Formula  Space group  Case  Method  Zero-frequency IPA refractive index n(0)  IPA birefringence Δn(0) in the static limit  experiment
AgI3  P-6m2  gap: HSE06, wavelength: 589, thickness: 500  r2SCAN with independent particles and HSE06's gap, at long wavelengths  2.07  0.636  -
Sr3WN4  P-42_1c, no. 114  gap: own, wavelength: 589, thickness: 500  r2SCAN with independent particles and r2SCAN's gap, at long wavelengths  2.41  0.054  -
Ag2WO4  P1, no. 1  gap: HSE06, wavelength: 589, thickness: 500  r2SCAN with independent particles and HSE06's gap, at long wavelengths  2.16  0.041  -
BaSn2Te2S  Pm, no. 6  gap: HSE06, wavelength: 589, thickness: 500  r2SCAN with independent particles and HSE06's gap, at long wavelengths  4.35  1.289  -
Hg2Nb2O6Se  C2, no. 5  gap: HSE06, wavelength: 589, thickness: 500  r2SCAN with independent particles and HSE06's gap, at long wavelengths  2.44  0.023  -
KSiBO4  Pna21  gap: HSE06, wavelength: 589, thickness: 500  r2SCAN with independent particles and HSE06's gap, at long wavelengths  1.57  0.010  -
Na16PdO7  Fm-3m, no. 225  gap: G0W0, wavelength: 589, thickness: 500  r2SCAN with independent particles and G0W0's gap, at long wavelengths  1.91  0.000  -
Ba2MgMoN4  P3_121, no. 152  gap: HSE06, wavelength: 589, thickness: 500  PBEsol with independent particles and HSE06's gap, at long wavelengths  2.41  0.039  -
AsTeI  P2_1/m, no. 11  gap: HSE06, wavelength: 589, thickness: 500  r2SCAN+D4 with independent particles and HSE06's gap, at long wavelengths  3.69  0.592  -
LiSbTe2  R-3m, no. 166  gap: HSE06, wavelength: 589, thickness: 500  r2SCAN+rVV10 with independent particles and HSE06's gap, at long wavelengths  4.30  0.345  -
tetragonal CsAuCl3 perovskite  I4/mmm  gap: own, wavelength: 589, thickness: 30  r2SCAN with independent particles and r2SCAN's gap, at long wavelengths  2.85  1.312  -
NaHfF5  Cmcm  gap: HSE06, wavelength: 589, thickness: 500  r2SCAN with independent particles and HSE06's gap, at long wavelengths  1.45  0.013  -
NaCl-type CsF  -  gap: own, wavelength: 589, thickness: 500  r2SCAN with independent particles and r2SCAN's gap, at long wavelengths  1.56  0.000  refractive index = 1.478 (at 589.3 nm, immersion method)
Ag3B6O10I  R3m, no. 160  gap: HSE06, wavelength: 532, thickness: 500  r2SCAN with independent particles and HSE06's gap, at long wavelengths  1.85  0.081  -
RbSbS2  C2/c, no. 15  gap: own, wavelength: 589, thickness: 500  r2SCAN with independent particles and r2SCAN's gap, at long wavelengths  2.35  0.623  -
wurtzite-derived Mg2SbN3  -  gap: HSE06, wavelength: 589, thickness: 500  r2SCAN+rVV10 with independent particles and HSE06's gap, at long wavelengths  2.24  0.010  -
CaLa2GeBr4  P-3m1, no. 164  gap: G0W0, wavelength: 1064, thickness: 500  r2SCAN+rVV10 with independent particles and G0W0's gap, at long wavelengths  2.82  0.610  -
zinc-blende GaP  -  gap: HSE06, wavelength: 589, thickness: 500  r2SCAN with independent particles and HSE06's gap, at long wavelengths  2.97  0.000  refractive index = 3.2 (sphalerite)
CaCd(SeCN)4  P-1, no. 2  gap: own, wavelength: 589, thickness: 500  r2SCAN with independent particles and r2SCAN's gap, at long wavelengths  2.00  0.592  -
LuScSe3  R-3, no. 148  gap: own, wavelength: 589, thickness: 500  r2SCAN with independent particles and optB88-vdW's gap, at long wavelengths  2.92  0.013  -
RaBeCl4  I4_1/a, no. 88  gap: HSE06, wavelength: 589, thickness: 500  r2SCAN+rVV10 with independent particles and HSE06's gap, at long wavelengths  1.73  0.007  -
Ca3BeTiN4  Pnna, no. 52  gap: HSE06, wavelength: 589, thickness: 500  PBEsol with independent particles and HSE06's gap, at long wavelengths  2.38  0.103  -
NaNbTe2  R3m, no. 160  gap: G0W0, wavelength: 1064, thickness: 500  r2SCAN with independent particles and G0W0's gap, at long wavelengths  3.67  0.893  -
cubic perovskite CsCdF3  Pm-3m  gap: own, wavelength: 589, thickness: 500  r2SCAN with independent particles and r2SCAN's gap, at long wavelengths  1.61  0.000  -